Formula	Space group	System	Method	Remark	Result	measured
ordered Mo0.5W0.5Te2	P-6m2, No. 187	-	DFT (PBEsol)	-	calculated bandgap 0.72 eV	-
Al3NPAs	P3m1	-0.8% biaxial strain in the (0001) plane	CHGNet 0.3.0+D3(BJ) (machine-learned potential)	doubtful: it relaxed to a cell whose proportions differ from the given one's by over 8%	mean atomic volume 16.7 Å^3/atom	-
ordered In0.5Al0.5	Pm-3m, No. 221	-	DFT (PBE)	-	mean atomic volume 22.6 Å^3/atom	-
ordered Ba0.5Sr0.5AlAs	Pm, No. 6	-	MACE-MPA-0 (machine-learned potential)	-	heat of formation -0.60 eV atom⁻¹	-
sigma-AlTa2	P4_2/mnm, No. 136	-	r²SCAN+SOC	-	heat of formation -0.30 eV atom⁻¹	formation enthalpy = -34.2 kJ/mol (298 K, Knudsen effusion mass spectrometry)
ordered In0.2Ga0.8P0.6Sb0.4	Cm, No. 8	-	DFT (r2SCAN)	doubtful: it includes the strain energy of another functional's geometry	heat of formation -0.33 eV atom⁻¹	-
ordered PbGe0.5Si2.5	Cm, No. 8	-1% uniaxial strain along [010]	DFT (r2SCAN)	-	density of states within about 0.2 eV of the Fermi energy 0.067 states/eV per atom; E(ε) − E(0) 0.905 meV per atom; uniaxial stress (tension positive) -1.100 GPa	-
ordered ZnS0.4Se0.2Te0.4	R3m, No. 160	-	DFT (LDA)	-	mean atomic volume 22.4 Å^3/atom	-
Mo3ReS4Se4	Pm, No. 6	-	DFT (PBE)	-	density of states within about 0.4 eV of the Fermi energy 0.271 states/eV per atom	-
ordered PbS0.5Se0.5	P2/m, No. 10	+1% biaxial strain in the (010) plane	DFT (PBEsol)	-	longest Se bond length in the first coordination shell 3.070 angstrom; out-of-plane strain ε⊥ for the (010) orientation -0.741 %	-
Sc2GaAlO6	P-6m2	-1.2% biaxial strain in the (0001) plane	DFT (PBEsol)	-	length of lattice vector a 3.215 angstrom; unit-cell parameter c 11.74 angstrom; ρ 4.464 g/cm³; average distance from each atom to its closest neighbor 1.935 angstrom; shortest O nearest-neighbour distance 1.856 angstrom; longest O bond length in the first coordination shell 2.115 angstrom	-
NbO4Ru	Cmmm, No. 65	-0.5% biaxial strain in the (010) plane	DFT (PBE)	-	calculated bandgap 0.00 eV	-
GaInS3	R3c, No. 161	-	MACE-MPA-0 (machine-learned potential)	-	isotropic shear modulus μ (Hill approximation) 10.75 GPa; E_VRH 30.41 GPa; elastic constant C11 97.21 GPa; elastic constant C12 76.70 GPa; elastic constant C13 27.14 GPa; elastic constant C33 90.01 GPa	-
Bi3GeInSe7	P3m1, No. 156	-	hybrid DFT (HSE06)	-	calculated Eg (direct) 1.003 eV	-
Al3Ga3NP5	Cm, No. 8	+1% uniaxial strain along [010]	DFT (PBE)	-	mean atomic volume 19.2 Å^3/atom	-
BrI2KSn	Amm2, No. 38	at 1.5 GPa	DFT (r2SCAN)	-	length of lattice vector a 5.851 angstrom; b-axis lattice constant 12.20 angstrom; unit-cell parameter c 11.86 angstrom; ρ 3.856 g/cm³; average distance from each atom to its closest neighbor 3.038 angstrom; shortest Br nearest-neighbour distance 2.849 angstrom	-
As4LaMg4Rb	P2/m, No. 10	-	MACE-MPA-0 (machine-learned potential)	-	lowest zone-centre optic mode frequency (negative when imaginary) 60.16 cm^-1	-
Al4Co2RhRu	Pmm2, No. 25	+0.5% uniaxial strain along [001]	DFT (PBEsol)	-	density of states within about 0.4 eV of the Fermi energy 0.400 states/eV per atom; E(ε) − E(0) 0.256 meV per atom; uniaxial stress (tension positive) 1.575 GPa	-
Pt2Si	P6_3/mmc, No. 194	at 20 GPa	DFT (LDA)	-	mean atomic volume 13.2 Å^3/atom	Pt2Si (I4/mmm) at ambient pressure: volume = 15.49 Å³/atom (diffraction)
La2O7Zr2	Fd-3m, No. 227	+3% uniaxial strain along [001]	DFT (PBE)	-	E(ε) − E(0) 8.250 meV per atom; uniaxial stress (tension positive) 6.171 GPa	-
AlLu2O6Sc	I4/m, No. 87	-	DFT (PBEsol)	-	average electron effective mass 0.92 m₀	-
AlPS4	I222	-	r²SCAN+D3(BJ)	-	length of lattice vector a 5.612 angstrom; b-axis lattice constant 5.633 angstrom; unit-cell parameter c 9.177 angstrom; ρ 2.131 g/cm³; average distance from each atom to its closest neighbor 2.083 angstrom; shortest S nearest-neighbour distance 2.050 angstrom	-
Cl2Mn	C2/m, No. 12	-	PBE0	-	net magnetic moment μ 0.00 μB per atom	-
MgO8SnTa2	Amm2, No. 38	-0.5% biaxial strain in the (010) plane	PET-OMat-S (machine-learned potential)	-	mean atomic volume 14.0 Å^3/atom	-
rock-salt CNb	-	-3% biaxial strain in the (111) plane	MACE-MPA-0 (machine-learned potential)	-	mean atomic volume 11.1 Å^3/atom	unstrained CNb (Fm-3m): volume = 11.16 Å³/atom (diffraction)
InN6Sc5	Cmmm, No. 65	-2% biaxial strain in the (001) plane	DFT (PBEsol)	-	longest Sc bond length in the first coordination shell 2.278 angstrom; out-of-plane strain ε⊥ for the (001) orientation 1.278 %	-
LaS3Sc	R3m, No. 160	at 4.5 GPa	DFT (PBE)	-	length of lattice vector a 6.702 angstrom; unit-cell parameter c 8.903 angstrom; ρ 4.028 g/cm³; average distance from each atom to its closest neighbor 2.510 angstrom; mean bond length between the Sc site and its 6 nearest neighbours 2.440 angstrom	-
Br2GeIRb	P4/mmm, No. 123	at 2 GPa	DFT (PBEsol)	-	mean atomic volume 32.5 Å^3/atom	-
BiS3Sb	-	free-standing 2D crystal, +0.8% biaxial strain in its plane	PET-OMat-S (machine-learned potential)	without LO-TO splitting	highest Γ-point phonon frequency 259 cm^-1	-
ordered Mg0.4Zn0.6O	Cm, No. 8	-	MACE-MPA-0 (machine-learned potential)	-	compression modulus 124 GPa	-
Zr2WTiSi4	Pm	-	DFT (PBEsol)	doubtful: it includes the strain energy of another functional's geometry	heat of formation -0.68 eV atom⁻¹	-
monoclinic Cl6K2Sn	-	+2.4% biaxial strain in the (010) plane	DFT (r2SCAN)	-	longest Sn bond length in the first coordination shell 2.455 angstrom	-